First-principles data

Task: estimate the vdW-DF-cx result for MgGeO3 (P21/m) (+3% uniaxial strain along [010]).
Answer: theoretical smallest direct gap 3.156 eV
In experiments on unstrained MgGeO3 (Pbca), the optical gap is 5.68 eV (polycrystal, 295 K, diffuse reflectance).

Task: estimate the HLE17 result for Ba3ZnP2O (P4/mmm) (at 3 GPa).
Answer: theoretical smallest direct gap 1.361 eV

Task: estimate the HSE12s result for Ag2HgSiSe3Te (Cm) (-1.5% biaxial strain in the (010) plane).
Answer: theoretical smallest direct gap 1.017 eV

Task: estimate the HSE06 result for AuCuBr₆ (R3̄) (-1% biaxial strain in the (0001) plane).
Answer: theoretical smallest direct gap 0.393 eV

Task: estimate the mBEEF result for MgCd₂Sn₂S₅ (R3̄m) (on the lattice of MgCd2Sn2Se5).
Answer: theoretical smallest direct gap 1.120 eV

Q: What does GLLB-SC give for defect chalcopyrite mercury selenogallate?
A: The theoretical smallest direct gap is 1.843 eV.
As measured, HgGa2Se4 (I-4) has a smallest direct gap of 1.95 eV (thiogallate, 300 K, optical).

Task: estimate the HSE06 result for Cs₂Hg₂Te₃ (C2/m).
Answer: theoretical smallest direct gap 0.971 eV

Q: What does GLLB-SC give for SnSiGeO6 (P1)?
A: The theoretical smallest direct gap is 6.065 eV.

Q: What does PBEsol give for Zn4S2SeTe (P3m1)?
A: The theoretical smallest direct gap is 0.319 eV.

Task: estimate the PBEsol result for Na2AgRhCl6 (Fm-3m).
Answer: theoretical smallest direct gap 0.488 eV

Task: estimate the HSE06+D3 result for C₆H₁₂N₂S₄ (P1̄).
Answer: theoretical smallest direct gap 1.558 eV and median energy of the optical transitions 7.285 eV

Q: What does HSE06+D3(BJ) give for C6H9AlF3NO (P21/c)?
A: The theoretical smallest direct gap is 4.884 eV.

Task: estimate the AK13 result for Hg3Zn2CdS3Se3 (Cm).
Answer: theoretical smallest direct gap 1.073 eV

Q: What does r²SCAN give for BiMoN3 (Ama2)?
A: The theoretical smallest direct gap is 1.379 eV.

Task: estimate the HSE06 result for La₅AgSe₈ (I4̄).
Answer: theoretical smallest direct gap 2.388 eV and hole mass (harmonic mean over directions) 1.254 m_e

Task: estimate the DD-RSH-CAM result for C₅H₅Cl₃Ti (P2₁/m).
Answer: theoretical smallest direct gap 5.670 eV

Task: estimate the DD-r2SCANH result for C2H3N (P21/c) (at 1.5 GPa).
Answer: theoretical smallest direct gap 10.45 eV

Q: What does MS2 give for Ag₃Zn₂F₇ (I4/mmm) (at 16 GPa)?
A: The theoretical smallest direct gap is 1.547 eV.

Q: What does PBE0 give for BaCdBiF (P4/nmm)?
A: The theoretical smallest direct gap is 1.547 eV.

Q: What does GW (G0W0 from r2SCAN) give for GeI₃ (R3̄)?
A: The theoretical smallest direct gap is 4.071 eV.

Task: estimate the HSEsol result for Rb₂SrCdSb₂ (P4̄m2) (on the lattice of Rb2SrCdAs2).
Answer: theoretical smallest direct gap 1.509 eV

Task: estimate the PBE0@PBE result for hexagonal Ge₂Bi₂Te₅ (-1.6% biaxial strain in the (0001) plane).
Answer: theoretical smallest direct gap 1.609 eV

Task: estimate the HSE06 result for FrMnBi (P4/nmm).
Answer: theoretical smallest direct gap 0.931 eV and largest spin moment on one atom 4.370 μB

Task: estimate the mBEEF result for ordered Cd₀.₇₅Hg₀.₂₅Te (Amm2).
Answer: theoretical smallest direct gap 0.477 eV
As measured, Cd0.75Hg0.25Te (alloy, F-43m) has an optical gap of 1.15 eV (film, electrodeposited as x = 0.72, annealed at 300 C with Hg loss, optical absorption).